Ti2CN (#164) was studied in AM05, where its density of states within about 0.2 eV of the Fermi energy equals 0.438 states/eV per atom and its average band velocity magnitude at EF equals 3.690 10⁵ m/s.
A neutral Ga vacancy defect (next to 3 As and 1 P) in ordered In0.6Ga0.4P0.6As0.4 (#8) (30-atom cell, from the pure elements) was studied in PET-OMat-S+D3(BJ) (machine-learned potential), where its formation enthalpy equals 3.51 eV.
a (11-20)-oriented Al2NP surface (#156) (7.0 Å film) was studied in PBE+D3, where its conduction band minimum below the vacuum level equals 3.79 eV.
A sheet of In2SeS (Cm) (2 layers) was studied in MACE-MPA-0+D3(BJ) (machine-learned potential), where its cleavage energy Ecl equals 0.29 J m⁻².
Within PBEsol, a neutral Se vacancy defect (site 2 of 5) in ordered Hg0.8Zn0.2Se (#8) (30-atom cell, from the pure elements) is found to have a formation enthalpy of 1.52 eV.
Within LDA, ScLaTe3 (#156) is found to have a calculated smallest valence-to-conduction band gap at the same k-point of 0.976 eV.
Within r2SCAN, O substituting for N (next to 6 Ta) in TaWN2 (Pmm2) (1 in 12) is found to have a unit cell dimension a of 2.900 Å, a cell length b of 8.681 Å, a cell length c of 5.003 Å, a ⟨dNN⟩ (dopant site, 6-fold coordination) of 2.257 Å and a relative change in mean atomic volume of 0.309 %.
Within ADP (force field), a (11-20)-oriented CuTa surface (#166) (7.0 Å film) is found to have an E_surf of 2.21 J m⁻².
Within HSE03, SiSSe (#156) is found to have a calculated smallest valence-to-conduction band gap at the same k-point of 2.049 eV.
Within LDA, a freestanding sheet of GeTe3S (#8) (1 layer) (remark: doubtful: it includes the strain energy of another functional's geometry) is found to have a formation energy per atom of 0.05 eV atom⁻¹.
In the lab, BP (F-43m) shows a formation enthalpy of -115 kJ/mol (give or take 0.024, from β-rhombohedral boron and white phosphorus, at 298 K, by fluorine combustion calorimetry). cubic BP was studied in PBE, where its formation energy per atom equals -0.43 eV atom⁻¹.
TiZrN (#65) was studied in PET-MAD-S 1.6 (machine-learned potential), where its atomic volume equals 14.2 Å^3/atom.
Within PBE, a (110)-oriented NbTiHfN3 surface (#107) (8.7 Å film) is found to have an E_vac − EF of 2.70 eV.
The (11-20) surface of InGa2PAs2 (P3m1) (8.1 Å film) was studied in PBEsol, where its calculated smallest valence-to-conduction band gap at the same k-point equals 1.283 eV.
In experiments on CuAsS (Pnma), the formation enthalpy is -64.3 kJ/mol, or -0.222 eV per atom (at 298 K, by electromotive force measurements). Within PBE, lautite (CuAsS) (Pnma) (remark: doubtful: it includes the strain energy of another functional's geometry) is found to have a formation energy per atom of -0.17 eV atom⁻¹.
Zn substituting for Co in hcp Co (P63/mmc) (2.78% Zn) was studied in r2SCAN, where its density of states within about 0.4 eV of the Fermi energy equals 0.810 states/eV per atom, its spin polarisation near the Fermi level equals -65.12 %, its net magnetic moment of the simulation cell (spin only) equals 59.23 μ_B and its highest spin moment of any atom equals 1.845 μ_B.